crystal; symmetry; case; theory; V/N [A^3/atom]; experiment
Ca₂Ni₃CuSiGe; P3m1; -; DFT-HSE06; 17; -
TiFePd₂; I4/mmm; -; r2SCAN-L; 15; -
HfSi3C4; Amm2; Amm2 order; r2SCAN+rVV10; 12; -
tetragonal barium titanate; P4mm; -; DFT-HSE06; 13; volume = 12.81 Å³/atom (298 K, diffraction)
LaSc₃As₄Se₄; Pm; +0.75% (010) biaxial strain; N12; 20; -
TaAsP; P2/c; [010] axis strained uniaxially by +1.6%; DFT-r2SCAN; 17; -
AlGaTe2; Cm; +3% biaxial strain in the (001) plane; SevenNet-l3i5+D3(BJ) (machine-learned potential); 32; -
B2 cobalt aluminide; Pm3̄m; -; DFT-HSE06; 11; -
SnSb₃; R3̄m; -; PET-MAD-S 1.6 (machine-learned potential); 31; -
C22H8S6; P-1; at 0.5 GPa; HSE06+D3; 12; C22H8S6 (P-1) at ambient pressure: volume = 12.17 Å³/atom (298 K, diffraction)
Ba₄Hg₂AsP₃; P1; P1 ordered phase, 44% dissimilar pairs; MACE-MPA-0 (machine-learned potential); 32; -
Mg₄Sc₅Ni; P4/mmm; [001] axis strained uniaxially by +2%; DFT-r2SCAN; 22; -
SiO2; P6222; -; rigid-ion Morse (force field); 14; volume = 13.23 Å³/atom (diffraction)
half-Heusler NbIrGe; F4̄3m; -; DFT-PBEsol; 18; NbIrGe (Pnma): volume = 15.52 Å³/atom (diffraction)
Cd₄Sb₂Se; I4/mmm; -; WC; 29; -
Cu₃Pt₉Al₄; Amm2; -; SevenNet-l3i5 (machine-learned potential); 15; -